DFT results

Sc2FeBiO6 [R3] / SevenNet-0 (machine-learned potential) / lowest q = 0 optical phonon frequency ν_opt (minus sign if imaginary) 105.2 cm⁻¹
Sb2SeTe2, atomically thin sheet / HSE / computed Eg (direct) 1.149 eV
NbMoN2 [P-3m1], uniaxial strain ε = -3% along [0001] / r²SCAN / volume per atom 10 Å³ per atom
BScN2 [P-4m2] / HSE / computed band gap 2.0 eV
alpha-cristobalite SiO2 [P41212], (001) in-plane biaxial strain of +3.6% / revPBE+D3(BJ) / E_strained − E_unstrained 7.475 meV atom⁻¹ / mean in-plane stress σ∥ (positive = tensile) 2.374 GPa
Ba2OsGaO6 [Fm-3m] / GGA-PBEsol (remark: not the ground state) / B0 170 GPa
TaNbC [P3m1], (10-10) in-plane biaxial strain of +1.5% / GGA-PBEsol / E_strained − E_unstrained 8.765 meV atom⁻¹ / mean in-plane stress σ∥ (positive = tensile) 6.655 GPa
Hf4AuAgAl6 [C2/m] / GGA-PBEsol / E_form -0.5 eV/atom
HgAu2SiS4, atomically thin sheet / GGA-PBEsol / conduction band minimum below the vacuum level 4.4 eV
CoPd2Si6 [I4/mmm] / GGA-PBE / volume per atom 15 Å³ per atom
Sn3N4 [P31c] / PBE0 / computed Eg (direct) 2.010 eV [observed: Sn3N4 (Fd-3m): band gap 1.6 eV (powder, soft X-ray absorption and emission spectroscopy)]
ordered Ga0.5In0.5As0.5Sb0.5 [R3m] / PET-OMat-S (machine-learned potential) (remark: without LO-TO splitting) / highest phonon wavenumber at q = 0 (without LO–TO splitting) 206 cm⁻¹
Zr2TiN3 [Immm] / GGA-PBE / E_form -1.7 eV/atom
ordered Mg0.25Zn0.75O [Amm2], uniaxially strained by -3% along [010], zero transverse strain / HSE06@PBE / computed band gap 3.0 eV [observed: Mg0.25Zn0.75O (alloy, P63mc): band gap 3.83 eV (film, optical absorption)]
HfW2MoN4 [P3m1], +3% shear strain between [1-100] and [11-20] / GGA-PBE / average nearest-neighbor distance ⟨dNN⟩ 2.193 Å / shortest Hf–X distance (X in the first shell) 2.258 Å / longest Hf–X distance (X = first-shell neighbor) 2.286 Å
ordered W0.75Mo0.25O3 [I4mm], under biaxial strain of +1.5% in the (100) plane, other dimensions fixed / GGA-PBE (remark: doubtful: the gap is so narrow that the bands may be inverted) / reciprocal of the direction-averaged inverse hole effective mass 1.837 m_0
CoPt [R-3m], under 4 GPa / PET-OMat-S (machine-learned potential) / H − H(P-6m2) -2.53 meV atom⁻¹
CoGe [Pnma] / MACE-MPA-0 (machine-learned potential) / volume per atom 13 Å³ per atom
rock salt NbC [Fm-3m], (001) in-plane biaxial strain of -2.4% / PET-OMat-S (machine-learned potential) / lowest q = 0 optical phonon frequency ν_opt (minus sign if imaginary) 443.6 cm⁻¹
CrMnSTe [P3m1] / SevenNet-l3i5 (machine-learned potential) / volume per atom 19 Å³ per atom
ordered Na0.5Li0.5GaSe2 [C2221] / BLYP / me* 0.27 m_0
CrFeCo4Ge2 [R-3m], (0001) in-plane biaxial strain of +2% / GGA-PBEsol (remark: doubtful) / E_strained − E_unstrained 11.94 meV atom⁻¹
YAlO3 [R32], (0001) in-plane biaxial strain of -2% / GGA-PBEsol / volume per atom 11 Å³ per atom [observed: unstrained YAlO3 (P63/mmc): volume 12.34 Å³/atom (diffraction)]
ScAgHf2O6 [I-42m] / mBJ (remark: doubtful) / reciprocal of the direction-averaged inverse hole effective mass 1.820 m_0